Relaxed structures from a DFT study of Re on Al's site in AlN (P63mc)

They can include metastable forms and reference structures, such as a clean host or a free molecule. Learned potentials proposed many of the starting structures, and made any amorphous part.

A periodic cell (Al31N32Re, charge +4), relaxed in DD-RSH-CAM with forces of up to 0.20 eV/Å left:
64
Lattice="7.7677 2.6908 -4.9791 -1.5535 8.0724 -4.9791 7.7677 2.6908 4.9791" pbc="T T T"
N 7.766 9.863 -8.052
N 4.659 9.863 -8.048
Al 6.215 8.963 -7.448
N 4.655 6.281 -5.562
N 3.108 8.967 -5.563
N 6.219 8.966 -5.559
N 9.311 8.969 -5.565
N 10.869 11.668 -5.565
N 7.77 6.21 -5.537
Re 7.768 4.485 -4.996
Al 3.091 7.184 -4.959
Al 4.666 9.857 -4.976
Al 7.766 9.851 -4.967
Al 10.868 9.869 -4.968
Al 4.55 4.548 -4.931
Al 6.103 7.239 -4.931
Al 9.426 7.246 -4.93
Al 12.419 12.43 -4.93
N 7.764 4.486 -3.196
N 1.55 4.483 -3.072
N 4.653 4.486 -3.07
N 10.877 4.487 -3.073
N 3.106 7.175 -3.069
N 6.208 7.18 -3.07
N 9.323 7.178 -3.069
N 12.423 7.176 -3.066
N 4.659 9.87 -3.071
N 7.766 9.866 -3.062
N 10.875 9.866 -3.075
N 13.979 9.869 -3.067
Al 3.09 3.583 -2.481
Al 1.571 6.271 -2.48
Al 4.645 6.286 -2.462
Al 10.88 6.28 -2.469
Al 3.122 8.957 -2.48
Al 6.209 8.985 -2.481
Al 9.335 8.989 -2.48
Al 12.418 8.975 -2.489
Al 10.864 11.637 -2.48
Al 6.092 3.52 -2.432
Al 9.443 3.517 -2.43
Al 7.765 6.418 -2.432
N 1.493 0.931 -0.559
N 3.111 3.592 -0.582
N 6.217 3.59 -0.58
N 9.321 3.587 -0.577
N 4.651 6.283 -0.578
N 7.767 6.273 -0.58
N 10.879 6.274 -0.58
N 14.042 6.311 -0.559
N 6.212 8.963 -0.582
N 9.323 8.969 -0.584
Al 3.221 1.855 0.047
Al 4.662 4.512 0.007
Al 7.77 4.482 -0.016
Al 10.886 4.492 0.012
Al 6.191 7.16 0.007
Al 9.332 7.174 0.002
Al 7.772 9.736 0.047
N 7.765 4.485 1.915
N 10.874 4.485 1.918
Al 6.196 3.582 2.345
Al 9.334 3.579 2.344
Al 7.763 6.296 2.342

A periodic cell (Al31N32Re, charge +3, net moment 1 μB), relaxed in DD-RSH-CAM with forces of up to 0.11 eV/Å left:
64
Lattice="7.7677 2.6908 -4.9791 -1.5535 8.0724 -4.9791 7.7677 2.6908 4.9791" pbc="T T T"
N 7.766 9.868 -8.051
N 4.659 9.865 -8.041
Al 6.215 8.969 -7.453
N 4.666 6.275 -5.562
N 3.107 8.965 -5.561
N 6.219 8.971 -5.561
N 9.317 8.973 -5.564
N 10.869 11.661 -5.563
N 7.804 6.269 -5.538
Re 7.746 4.497 -5.036
Al 3.099 7.18 -4.963
Al 4.663 9.86 -4.978
Al 7.769 9.859 -4.97
Al 10.871 9.867 -4.968
Al 4.568 4.527 -4.942
Al 6.132 7.233 -4.942
Al 9.413 7.236 -4.931
Al 12.421 12.445 -4.931
N 7.76 4.488 -3.16
N 1.551 4.487 -3.072
N 4.653 4.486 -3.072
N 10.871 4.484 -3.071
N 3.108 7.174 -3.072
N 6.209 7.18 -3.073
N 9.321 7.177 -3.062
N 12.421 7.176 -3.067
N 4.657 9.866 -3.071
N 7.766 9.864 -3.07
N 10.874 9.866 -3.073
N 13.977 9.871 -3.068
Al 9.387 3.548 -2.453
Al 3.095 3.582 -2.481
Al 1.566 6.279 -2.481
Al 4.649 6.284 -2.468
Al 10.875 6.277 -2.473
Al 3.112 8.957 -2.48
Al 6.212 8.981 -2.481
Al 9.329 8.983 -2.479
Al 12.42 8.974 -2.489
Al 10.866 11.645 -2.479
Al 6.132 3.549 -2.448
Al 7.759 6.367 -2.449
N 1.526 0.914 -0.605
N 3.115 3.587 -0.58
N 6.221 3.59 -0.579
N 9.316 3.59 -0.579
N 4.656 6.281 -0.579
N 7.768 6.27 -0.58
N 10.875 6.273 -0.582
N 14.006 6.252 -0.554
N 6.218 8.962 -0.58
N 9.325 8.971 -0.582
Al 3.185 1.83 0.038
Al 4.664 4.502 0.006
Al 7.769 4.483 0.002
Al 10.881 4.486 0.009
Al 6.2 7.163 0.006
Al 9.326 7.176 0.001
Al 7.775 9.78 0.037
N 7.759 4.489 1.942
N 10.876 4.486 1.91
Al 6.188 3.576 2.382
Al 9.338 3.577 2.393
Al 7.764 6.306 2.383

A periodic cell (Al31N32Re, charge +2, net moment 2 μB), relaxed in DD-RSH-CAM:
64
Lattice="7.7677 2.6908 -4.9791 -1.5535 8.0724 -4.9791 7.7677 2.6908 4.9791" pbc="T T T"
N 4.658 9.869 -8.045
N 7.767 9.866 -8.046
Al 3.106 8.96 -7.46
Al 6.212 8.971 -7.457
N 4.665 6.275 -5.56
N 7.768 6.324 -5.571
N 3.116 8.965 -5.563
N 6.216 8.976 -5.563
N 9.319 8.976 -5.564
N 10.867 11.658 -5.564
Re 7.765 4.485 -5.078
Al 3.104 7.176 -4.968
Al 4.665 9.864 -4.976
Al 7.767 9.863 -4.974
Al 10.872 9.867 -4.968
Al 4.589 4.511 -4.944
Al 6.155 7.223 -4.944
Al 9.377 7.225 -4.944
Al 12.413 12.483 -4.944
N 1.556 4.489 -3.076
N 4.656 4.485 -3.065
N 7.764 4.486 -3.118
N 10.874 4.484 -3.067
N 3.107 7.174 -3.074
N 6.211 7.179 -3.065
N 9.317 7.175 -3.066
N 12.418 7.177 -3.075
N 4.657 9.861 -3.076
N 7.768 9.86 -3.073
N 10.873 9.867 -3.071
N 13.974 9.874 -3.075
Al 3.1 3.584 -2.48
Al 6.173 3.567 -2.461
Al 9.359 3.565 -2.461
Al 1.565 6.281 -2.482
Al 4.653 6.283 -2.473
Al 7.764 6.323 -2.461
Al 10.872 6.279 -2.477
Al 3.11 8.957 -2.481
Al 6.213 8.976 -2.48
Al 9.328 8.974 -2.481
Al 12.423 8.972 -2.486
N 1.592 0.874 -0.591
N 3.104 3.586 -0.579
N 6.219 3.593 -0.574
N 9.312 3.592 -0.574
N 4.655 6.281 -0.581
N 7.765 6.271 -0.574
N 10.87 6.273 -0.583
N 13.941 6.255 -0.591
N 6.214 8.972 -0.579
N 9.328 8.963 -0.584
Al 3.178 1.818 0.034
Al 4.658 4.498 0.003
Al 7.766 4.485 0.02
Al 10.877 4.486 0.006
Al 6.2 7.169 0.003
Al 9.324 7.172 0.003
Al 7.782 9.791 0.034
N 10.88 4.487 1.906
N 7.765 4.486 1.975
Al 6.179 3.57 2.423
Al 9.352 3.569 2.423
Al 7.765 6.317 2.423

A periodic cell (Al31N32Re, charge -1, net moment 5 μB), relaxed in DD-RSH-CAM:
64
Lattice="7.7677 2.6908 -4.9791 -1.5535 8.0724 -4.9791 7.7677 2.6908 4.9791" pbc="T T T"
N 4.642 9.864 -8.051
N 7.769 9.855 -8.045
Al 3.093 8.966 -7.459
Al 6.201 8.971 -7.465
N 7.75 6.472 -5.671
N 4.641 6.279 -5.571
N 3.119 8.964 -5.564
N 6.195 8.987 -5.572
N 9.335 8.97 -5.565
N 10.871 11.631 -5.565
Al 3.09 7.174 -4.981
Al 6.199 7.181 -4.984
Al 9.307 7.169 -4.98
Al 7.768 9.841 -4.979
Al 4.65 9.857 -4.972
Al 10.866 9.86 -4.975
Al 12.417 12.556 -4.98
Re 7.764 4.474 -4.865
N 1.559 4.485 -3.092
N 4.645 4.476 -3.074
N 10.876 4.472 -3.067
N 3.101 7.168 -3.082
N 6.204 7.176 -3.074
N 9.304 7.176 -3.072
N 12.392 7.187 -3.094
N 4.653 9.845 -3.091
N 7.756 9.84 -3.096
N 10.856 9.866 -3.074
N 13.944 9.875 -3.094
N 7.759 4.479 -2.753
Al 3.093 3.58 -2.49
Al 1.555 6.265 -2.481
Al 4.656 6.27 -2.496
Al 10.857 6.272 -2.486
Al 3.11 8.958 -2.48
Al 6.205 8.969 -2.49
Al 9.307 8.966 -2.48
Al 12.41 8.969 -2.488
Al 6.18 3.571 -2.439
Al 9.339 3.566 -2.435
Al 7.756 6.301 -2.438
N 1.722 0.789 -0.695
N 13.796 6.18 -0.692
N 3.098 3.582 -0.594
N 4.649 6.274 -0.598
N 10.84 6.269 -0.593
N 9.322 8.945 -0.585
N 6.204 8.963 -0.594
N 6.17 3.571 -0.547
N 9.345 3.563 -0.545
N 7.75 6.309 -0.547
Al 7.758 4.479 -0.05
Al 3.104 1.785 0.001
Al 4.633 4.486 0.003
Al 10.887 4.481 0
Al 6.19 7.182 0.003
Al 9.314 7.172 0.007
Al 12.406 7.169 -0.006
Al 7.764 9.857 0.001
N 7.754 4.482 1.866
N 10.882 4.491 1.883
Al 6.188 3.579 2.448
Al 9.323 3.576 2.445
Al 7.752 6.289 2.448

A periodic cell (Al31N32Re, charge -2), relaxed in DD-RSH-CAM with forces of up to 0.18 eV/Å left:
64
Lattice="7.7677 2.6908 -4.9791 -1.5535 8.0724 -4.9791 7.7677 2.6908 4.9791" pbc="T T T"
N 4.652 9.81 -8.037
N 7.816 9.802 -8.036
Al 6.232 8.943 -7.457
N 7.777 6.307 -5.673
N 4.661 6.271 -5.563
N 3.105 8.949 -5.553
N 6.227 8.942 -5.563
N 9.362 8.923 -5.555
N 10.928 11.638 -5.555
Al 4.743 4.469 -4.984
Al 6.263 7.101 -4.984
Al 9.295 7.087 -4.974
Al -0.016 7.226 -4.976
Al 3.112 7.165 -4.967
Al 4.665 9.828 -4.973
Al 7.8 9.815 -4.975
Al 10.896 9.848 -4.974
Al 12.486 12.614 -4.974
Re 7.783 4.468 -4.332
N 1.577 4.459 -3.094
N 4.63 4.464 -3.063
N 10.948 4.464 -3.057
N 3.129 7.156 -3.065
N 6.212 7.201 -3.063
N 9.359 7.201 -3.059
N 12.429 7.179 -3.093
N 4.689 9.848 -3.094
N 7.785 9.838 -3.092
N 10.886 9.853 -3.074
N 13.974 9.854 -3.093
Al 6.145 3.519 -2.459
Al 9.433 3.516 -2.457
Al 3.096 3.559 -2.482
N 7.789 4.465 -2.483
Al 1.589 6.225 -2.47
Al 4.685 6.258 -2.488
Al 10.9 6.266 -2.478
Al 7.787 6.361 -2.458
Al 3.165 8.955 -2.47
Al 6.228 8.982 -2.482
Al 9.337 8.978 -2.47
Al 12.44 8.956 -2.481
Al 10.87 11.631 -2.47
N 1.608 0.859 -0.694
N 13.956 6.246 -0.694
N 6.165 3.532 -0.562
N 9.417 3.525 -0.559
N 3.114 3.566 -0.587
N 4.682 6.259 -0.591
N 7.786 6.339 -0.562
N 10.898 6.271 -0.584
N 6.23 8.965 -0.587
N 9.331 8.97 -0.574
Al 7.789 4.465 -0.174
Al 3.05 1.772 0.003
Al 4.653 4.462 0.007
Al 10.928 4.471 0.003
Al 6.224 7.183 0.007
Al 9.35 7.18 0.006
N 7.781 4.47 1.783
N 10.903 4.474 1.887
Al 6.251 3.593 2.449
Al 9.31 3.587 2.449
Al 7.775 6.234 2.449

A periodic cell (Al31N32Re, charge -3, net moment 3 μB), relaxed in DD-RSH-CAM with forces of up to 0.20 eV/Å left:
64
Lattice="7.7677 2.6908 -4.9791 -1.5535 8.0724 -4.9791 7.7677 2.6908 4.9791" pbc="T T T"
N 4.642 9.845 -7.995
N 7.812 9.725 -7.918
Al 6.207 8.942 -7.42
Al 3.081 8.971 -7.438
N 7.738 6.478 -5.657
N 4.627 6.296 -5.543
N 3.106 8.978 -5.534
N 6.176 8.983 -5.54
N 9.384 8.95 -5.521
N 10.933 11.651 -5.531
Al 9.287 7.125 -4.951
Al 3.066 7.19 -4.952
Al 6.213 7.174 -4.976
Al 7.785 9.834 -5.03
Al -0.124 7.314 -4.863
Al 4.642 9.863 -4.948
Al 10.892 9.879 -4.944
Al 12.543 12.664 -4.928
Re 8.035 4.257 -4.691
N 1.577 4.455 -3.072
N 4.636 4.482 -3.068
N 6.199 7.193 -3.072
N 12.395 7.202 -3.08
N 7.76 9.836 -3.145
N 4.677 9.867 -3.071
N 13.935 9.857 -3.077
N 10.947 4.489 -3.017
N 3.117 7.171 -3.047
N 9.312 7.197 -3.037
N 10.857 9.871 -3.041
Al 9.292 3.544 -2.585
N 7.664 4.55 -2.632
Al 3.101 3.562 -2.485
Al 4.672 6.272 -2.478
Al 10.865 6.28 -2.466
Al 6.222 8.983 -2.484
Al 12.405 8.972 -2.458
Al 6.162 3.567 -2.43
Al 1.593 6.218 -2.425
Al 7.747 6.338 -2.427
Al 3.151 8.972 -2.433
Al 9.289 8.996 -2.438
N 1.795 0.813 -0.879
N 13.806 6.244 -0.681
N 3.112 3.591 -0.586
N 9.365 3.562 -0.587
N 4.665 6.272 -0.579
N 10.837 6.302 -0.584
N 6.215 8.934 -0.605
N 6.148 3.565 -0.532
N 7.758 6.343 -0.532
N 9.289 8.989 -0.54
Al 7.765 4.488 -0.147
Al 10.915 4.489 -0.051
Al 3.059 1.793 0.038
Al 4.632 4.489 0.022
Al 6.2 7.192 0.023
Al 9.307 7.21 0.029
Al 12.417 7.179 0.001
N 7.75 4.495 1.806
N 10.911 4.504 1.827
Al 9.327 3.592 2.326
Al 6.212 3.609 2.478
Al 7.755 6.27 2.487

A periodic cell (Al31N32Re, charge -4, net moment 2 μB), relaxed in DD-RSH-CAM with forces of up to 0.22 eV/Å left:
64
Lattice="7.7677 2.6908 -4.9791 -1.5535 8.0724 -4.9791 7.7677 2.6908 4.9791" pbc="T T T"
N 4.642 9.79 -7.998
N 7.83 9.765 -7.988
Al 3.086 8.949 -7.417
Al 6.231 8.935 -7.434
N 7.765 6.396 -5.742
N 4.645 6.28 -5.559
N 6.216 8.937 -5.549
N 9.384 8.901 -5.529
N 3.085 8.954 -5.525
N 10.96 11.632 -5.529
Al 4.773 4.48 -4.961
Al 6.268 7.071 -4.961
Al 3.093 7.176 -4.951
Al 4.652 9.827 -4.979
Al 7.81 9.802 -4.998
Al 10.896 9.848 -4.955
Al 9.277 7.023 -4.933
Al -0.07 7.291 -4.924
Al 12.535 12.665 -4.93
Re 7.82 4.443 -4.411
N 1.592 4.454 -3.103
N 12.417 7.193 -3.108
N 4.7 9.838 -3.103
N 7.783 9.821 -3.117
N 10.873 9.859 -3.054
N 13.954 9.856 -3.107
N 4.625 4.465 -3.045
N 10.986 4.469 -3.011
N 3.134 7.153 -3.046
N 6.208 7.205 -3.045
N 9.37 7.218 -3.021
Al 6.214 3.548 -2.51
Al 9.374 3.549 -2.526
Al 3.101 3.552 -2.478
Al 4.692 6.253 -2.478
Al 7.795 6.29 -2.507
Al 10.906 6.27 -2.456
Al 6.235 8.982 -2.478
Al 12.431 8.96 -2.477
N 7.786 4.469 -2.354
Al 1.598 6.206 -2.439
Al 3.185 8.957 -2.439
Al 9.322 8.986 -2.438
N 1.684 0.816 -0.801
N 13.873 6.214 -0.765
N 6.137 3.517 -0.556
N 9.452 3.505 -0.559
N 3.11 3.564 -0.589
N 4.68 6.26 -0.586
N 10.898 6.283 -0.571
N 7.784 6.371 -0.555
N 6.23 8.968 -0.589
N 9.316 8.986 -0.546
Al 7.792 4.464 -0.289
Al 4.646 4.455 -0.006
Al 10.946 4.47 -0.019
Al 6.226 7.193 -0.005
Al 9.345 7.193 0.001
Al 2.97 1.785 0.053
N 7.778 4.472 1.737
N 10.915 4.483 1.862
Al 6.245 3.592 2.406
Al 9.317 3.583 2.38
Al 7.773 6.24 2.408

A periodic cell (Al31N32Re, net moment 2 μB), relaxed in DD-RSH-CAM:
64
Lattice="7.7677 2.6908 -4.9791 -1.5535 8.0724 -4.9791 7.7677 2.6908 4.9791" pbc="T T T"
N 4.65 9.871 -8.051
N 7.766 9.85 -8.032
Al 3.109 8.97 -7.459
Al 6.196 8.971 -7.459
N 4.63 6.285 -5.563
N 7.691 6.432 -5.592
N 3.135 8.972 -5.562
N 6.192 8.99 -5.566
N 9.32 8.968 -5.562
N 10.865 11.644 -5.561
Re 7.897 4.398 -5.244
Al 4.594 4.503 -4.951
Al 3.086 7.177 -4.976
Al 6.156 7.207 -4.951
Al 9.297 7.178 -4.961
Al 7.759 9.848 -4.988
Al 4.661 9.88 -4.974
Al 10.859 9.864 -4.964
Al 12.404 12.56 -4.961
N 1.542 4.479 -3.077
N 4.636 4.488 -3.056
N 7.774 4.47 -3.085
N 10.878 4.478 -3.053
N 3.092 7.173 -3.077
N 6.19 7.179 -3.056
N 9.302 7.166 -3.072
N 12.396 7.184 -3.094
N 7.763 9.838 -3.094
N 4.65 9.862 -3.077
N 10.854 9.867 -3.064
N 13.949 9.873 -3.094
Al -0.027 3.639 -2.484
Al 3.09 3.578 -2.48
Al 6.214 3.595 -2.503
Al 9.311 3.583 -2.479
Al 1.555 6.269 -2.474
Al 4.641 6.279 -2.479
Al 7.752 6.259 -2.503
Al 10.855 6.277 -2.48
Al 3.106 8.956 -2.474
Al 6.204 8.973 -2.48
Al 9.312 8.951 -2.48
Al 12.409 8.969 -2.483
N 1.776 0.758 -0.634
N 3.086 3.579 -0.582
N 6.203 3.601 -0.575
N 9.307 3.585 -0.562
N 4.637 6.281 -0.586
N 7.741 6.265 -0.575
N 10.836 6.271 -0.587
N 13.8 6.251 -0.613
N 9.323 8.927 -0.583
N 6.201 8.975 -0.582
Al 3.173 1.803 0.039
Al 4.639 4.494 -0.006
Al 7.754 4.481 0.034
Al 10.876 4.485 -0.009
Al 6.186 7.173 -0.006
Al 9.3 7.151 0.005
Al 7.783 9.788 0.039
N 10.887 4.486 1.885
N 7.765 4.475 2.029
Al 9.382 3.541 2.439
Al 6.146 3.568 2.495

A periodic cell (Al31N32Re), relaxed in DD-RSH-CAM with forces of up to 0.39 eV/Å left:
64
Lattice="7.7677 2.6908 -4.9791 -1.5535 8.0724 -4.9791 7.7677 2.6908 4.9791" pbc="T T T"
N 4.648 9.86 -8.038
N 7.761 9.852 -8.032
Al 3.099 8.964 -7.455
Al 6.201 8.967 -7.456
N 4.655 6.271 -5.555
N 7.753 6.454 -5.599
N 3.124 8.964 -5.56
N 6.198 8.983 -5.563
N 9.325 8.978 -5.56
N 10.859 11.635 -5.56
Re 7.769 4.473 -5.342
Al 3.094 7.172 -4.97
Al 4.659 9.876 -4.98
Al 7.76 9.86 -4.982
Al 10.865 9.861 -4.962
Al 4.597 4.48 -4.941
Al 0.017 7.128 -4.94
Al 6.177 7.216 -4.941
Al 9.331 7.209 -4.942
Al 12.395 12.515 -4.942
N 1.552 4.482 -3.087
N 4.641 4.481 -3.055
N 7.758 4.479 -3.104
N 10.874 4.481 -3.053
N 3.098 7.17 -3.075
N 6.198 7.178 -3.055
N 9.31 7.174 -3.059
N 12.402 7.179 -3.091
N 7.757 9.846 -3.086
N 4.652 9.852 -3.087
N 10.866 9.86 -3.062
N 13.956 9.871 -3.091
Al -0.014 3.638 -2.498
Al 3.092 3.579 -2.475
Al 6.221 3.597 -2.503
Al 9.295 3.591 -2.5
Al 1.554 6.271 -2.478
Al 4.648 6.275 -2.479
Al 7.754 6.251 -2.503
Al 10.86 6.275 -2.477
Al 3.104 8.956 -2.478
Al 6.204 8.97 -2.475
Al 9.312 8.963 -2.476
Al 12.423 8.962 -2.481
N 1.707 0.797 -0.619
N 3.087 3.575 -0.573
N 6.205 3.597 -0.577
N 9.306 3.585 -0.576
N 13.813 6.186 -0.62
N 4.645 6.276 -0.584
N 7.745 6.265 -0.577
N 10.845 6.269 -0.584
N 9.325 8.941 -0.581
N 6.205 8.976 -0.573
Al 3.147 1.786 0.039
Al 4.644 4.485 -0.005
Al 7.759 4.479 0.028
Al 10.866 4.478 -0.003
Al 6.196 7.173 -0.005
Al 9.303 7.155 -0.001
N 10.877 4.487 1.893
N 7.756 4.481 2.008
Al 6.154 3.558 2.481
Al 9.358 3.555 2.484

A periodic cell (Al31N32Re, charge -2, net moment 2 μB), relaxed in DD-RSH-CAM with forces of up to 0.24 eV/Å left:
64
Lattice="7.7677 2.6908 -4.9791 -1.5535 8.0724 -4.9791 7.7677 2.6908 4.9791" pbc="T T T"
N 4.64 9.877 -8.027
N 7.776 9.851 -8.023
Al 3.08 8.987 -7.425
Al 6.198 8.99 -7.448
N 7.684 6.396 -5.575
N 6.181 8.99 -5.565
N 4.618 6.3 -5.543
N 9.338 8.922 -5.536
N 3.085 8.999 -5.524
N 10.899 11.612 -5.523
Al 4.644 4.487 -4.973
Al 3.07 7.203 -4.954
Al 6.171 7.196 -4.959
Al 7.775 9.835 -5.017
Al 4.637 9.878 -4.959
Al 12.43 12.596 -4.958
Re 8.213 4.415 -4.879
Al 9.308 7.035 -4.932
Al 10.862 9.842 -4.945
N 1.534 4.476 -3.052
N 4.635 4.498 -3.074
N 3.102 7.175 -3.051
N 6.192 7.197 -3.058
N 12.417 7.217 -3.074
N 7.766 9.824 -3.131
N 4.684 9.868 -3.073
N 13.952 9.886 -3.066
N 10.989 4.513 -2.956
N 9.325 7.187 -3.025
N 10.858 9.879 -3.041
N 7.689 4.543 -2.852
Al 9.33 3.659 -2.573
Al -0.034 3.589 -2.463
Al 3.101 3.588 -2.482
Al 6.175 3.6 -2.464
Al 4.656 6.277 -2.473
Al 6.217 8.982 -2.482
Al 9.312 8.971 -2.464
Al 12.411 8.988 -2.456
Al 1.558 6.262 -2.442
Al 7.752 6.321 -2.442
Al 10.89 6.298 -2.439
Al 3.16 8.966 -2.431
N 1.784 0.671 -0.801
N 3.171 3.629 -0.611
N 6.196 3.59 -0.559
N 9.34 3.573 -0.586
N 13.784 6.202 -0.647
N 4.66 6.286 -0.574
N 10.834 6.288 -0.555
N 9.321 8.932 -0.558
N 6.203 8.951 -0.582
N 7.746 6.308 -0.543
Al 4.667 4.503 0.018
Al 7.77 4.484 -0.044
Al 10.899 4.48 -0.034
Al 6.191 7.182 0.024
Al 9.308 7.165 0.037
Al 7.759 9.809 0.027
Al 3.008 1.859 0.101
N 7.757 4.49 1.877
N 10.883 4.5 1.862
Al 9.334 3.556 2.358
Al 6.196 3.595 2.521

A periodic cell (Al31N32Re, charge -2, net moment 4 μB), relaxed in DD-RSH-CAM:
64
Lattice="7.7677 2.6908 -4.9791 -1.5535 8.0724 -4.9791 7.7677 2.6908 4.9791" pbc="T T T"
N 7.787 9.832 -8.014
N 4.642 9.861 -8.022
Al 3.091 8.973 -7.441
Al 6.206 8.971 -7.446
N 7.734 6.44 -5.653
N 4.636 6.292 -5.553
N 6.194 8.989 -5.558
N 3.114 8.974 -5.542
N 9.35 8.952 -5.541
N 10.904 11.642 -5.541
Al 4.664 4.487 -4.981
Al 9.285 7.11 -4.956
Al -0.022 7.195 -4.955
Al 3.087 7.186 -4.961
Al 6.213 7.17 -4.981
Al 7.78 9.838 -4.99
Al 4.65 9.862 -4.953
Al 10.875 9.866 -4.958
Al 12.467 12.62 -4.956
Re 7.987 4.357 -4.696
N 1.562 4.481 -3.073
N 4.644 4.486 -3.069
N 3.108 7.174 -3.059
N 6.204 7.189 -3.07
N 12.398 7.201 -3.081
N 7.762 9.838 -3.11
N 4.667 9.86 -3.074
N 10.86 9.874 -3.056
N 13.944 9.878 -3.081
N 10.914 4.484 -3.035
N 9.316 7.193 -3.043
N 7.706 4.52 -2.635
Al 3.098 3.583 -2.484
Al 9.323 3.586 -2.479
Al 1.566 6.254 -2.45
Al 4.665 6.275 -2.483
Al 10.868 6.283 -2.467
Al 3.133 8.969 -2.45
Al 6.213 8.979 -2.484
Al 9.309 8.981 -2.462
Al 12.413 8.977 -2.469
Al 6.166 3.572 -2.427
Al 7.756 6.327 -2.427
N 1.765 0.774 -0.773
N 13.825 6.226 -0.673
N 3.113 3.592 -0.591
N 9.364 3.562 -0.557
N 4.659 6.279 -0.585
N 10.847 6.285 -0.579
N 6.212 8.961 -0.591
N 9.32 8.96 -0.563
N 6.157 3.567 -0.53
N 7.756 6.337 -0.53
Al 7.76 4.488 -0.096
Al 3.079 1.802 0.024
Al 4.636 4.491 0.019
Al 10.905 4.487 -0.011
Al 6.196 7.192 0.019
Al 9.319 7.186 0.026
N 7.759 4.489 1.838
N 10.896 4.503 1.869
Al 9.326 3.584 2.396
Al 6.208 3.604 2.481
Al 7.75 6.275 2.481

A periodic cell (Al31N32Re, charge -3, net moment 1 μB), relaxed in DD-RSH-CAM with forces of up to 0.18 eV/Å left:
64
Lattice="7.7677 2.6908 -4.9791 -1.5535 8.0724 -4.9791 7.7677 2.6908 4.9791" pbc="T T T"
N 4.644 9.863 -8
N 7.797 9.764 -7.934
Al 3.076 8.99 -7.417
Al 6.199 8.963 -7.42
N 7.687 6.438 -5.601
N 4.605 6.31 -5.535
N 9.366 8.928 -5.514
N 3.097 9.002 -5.51
N 6.168 8.993 -5.541
N 10.935 11.644 -5.515
Re 8.22 4.21 -4.973
Al 4.627 4.506 -4.958
Al 6.18 7.192 -4.96
Al 7.783 9.834 -5.04
Al 9.282 7.039 -4.93
Al -0.103 7.215 -4.881
Al 3.05 7.207 -4.943
Al 4.638 9.885 -4.943
Al 10.875 9.867 -4.934
Al 12.533 12.661 -4.927
N 7.76 9.827 -3.151
N 1.549 4.458 -3.056
N 4.63 4.498 -3.061
N 6.187 7.194 -3.063
N 12.405 7.21 -3.067
N 4.68 9.884 -3.054
N 13.939 9.867 -3.068
N 10.975 4.509 -2.957
N 3.105 7.176 -3.038
N 9.314 7.191 -3.023
N 10.849 9.881 -3.026
N 7.672 4.538 -2.854
Al 9.28 3.608 -2.673
Al -0.027 3.585 -2.45
Al 3.099 3.575 -2.48
Al 6.186 3.593 -2.465
Al 4.659 6.279 -2.464
Al 7.748 6.298 -2.466
Al 6.22 8.981 -2.48
Al 1.576 6.232 -2.414
Al 10.87 6.293 -2.442
Al 3.157 8.972 -2.415
Al 9.287 8.985 -2.439
Al 12.402 8.984 -2.448
N 1.89 0.704 -0.898
N 3.151 3.625 -0.6
N 6.179 3.589 -0.554
N 9.344 3.574 -0.593
N 4.657 6.279 -0.567
N 7.749 6.305 -0.555
N 10.831 6.306 -0.564
N 13.804 6.274 -0.617
N 6.204 8.908 -0.602
N 9.287 8.96 -0.531
Al 7.771 4.482 -0.079
Al 10.91 4.487 -0.061
Al 4.654 4.5 0.024
Al 6.197 7.171 0.023
Al 9.293 7.185 0.035
Al 3.024 1.861 0.097
N 7.746 4.497 1.848
N 10.905 4.51 1.827
Al 9.341 3.577 2.296
Al 6.203 3.614 2.53

A periodic cell (Al31N32Re, charge -1, net moment 1 μB), relaxed in DD-RSH-CAM:
64
Lattice="7.7677 2.6908 -4.9791 -1.5535 8.0724 -4.9791 7.7677 2.6908 4.9791" pbc="T T T"
N 7.764 9.845 -8.027
N 4.649 9.862 -8.042
Al 3.102 8.972 -7.451
Al 6.198 8.966 -7.452
N 4.634 6.283 -5.558
N 7.721 6.524 -5.598
N 3.141 8.973 -5.557
N 6.188 8.999 -5.562
N 9.332 8.981 -5.559
N 10.86 11.628 -5.558
Re 7.836 4.434 -5.381
Al 3.085 7.177 -4.974
Al 9.309 7.193 -4.952
Al 4.661 9.885 -4.972
Al 7.76 9.855 -4.987
Al 10.863 9.862 -4.957
Al 12.397 12.542 -4.952
Al 4.601 4.491 -4.949
Al 0.02 7.121 -4.939
Al 6.169 7.207 -4.949
N 1.543 4.479 -3.079
N 4.631 4.488 -3.052
N 7.769 4.473 -3.097
N 3.092 7.173 -3.076
N 6.187 7.183 -3.052
N 9.31 7.171 -3.063
N 12.403 7.185 -3.091
N 7.761 9.84 -3.096
N 4.651 9.861 -3.079
N 10.857 9.865 -3.056
N 13.951 9.868 -3.091
N 10.881 4.482 -3.048
Al -0.023 3.626 -2.456
Al 3.084 3.574 -2.476
Al 6.226 3.603 -2.52
Al 9.294 3.593 -2.506
Al 7.75 6.244 -2.519
Al 1.552 6.266 -2.471
Al 4.643 6.277 -2.479
Al 10.86 6.278 -2.474
Al 3.107 8.96 -2.471
Al 6.205 8.979 -2.476
Al 9.307 8.956 -2.472
Al 12.417 8.965 -2.476
N 1.822 0.731 -0.639
N 3.092 3.58 -0.576
N 6.203 3.601 -0.582
N 9.309 3.583 -0.578
N 13.736 6.179 -0.619
N 4.64 6.279 -0.584
N 7.741 6.265 -0.582
N 10.826 6.269 -0.583
N 9.325 8.921 -0.578
N 6.204 8.969 -0.576
Al 3.154 1.787 0.04
Al 4.646 4.489 -0.003
Al 7.758 4.479 0.034
Al 10.871 4.48 -0.008
Al 9.296 7.149 0.006
Al 6.193 7.169 -0.003
N 10.884 4.487 1.883
N 7.766 4.475 1.993
Al 9.373 3.547 2.496
Al 6.16 3.572 2.523
